Computed values

At the SevenNet-l3i5 (machine-learned potential) level, CdHg4Se5 [Imm2, #44] shows an average volume per atom of 31 Å^3/atom.

According to spline MEAM (force field), hexagonal close-packed molybdenum has an average volume per atom of 15 Å^3/atom. When Mo (Im-3m) is measured, the volume is 15.59 Å³/atom (diffraction).